[r²SCAN] zinc-blende magnesium telluride: V/N = 34 Å3/atom; vs expt.: MgTe (P63mc): volume = 33.00 Å³/atom (diffraction)
[r²SCAN] PbGe3 in P-4m2: V/N = 27 Å3/atom
[r2SCAN0] orthorhombic calcium scandate in Pnma: V/N = 12 Å3/atom; vs expt.: volume = 11.80 Å³/atom (diffraction)
[r2SCAN+rVV10] monoclinic AcSeBr in P2₁/c: V/N = 36 Å3/atom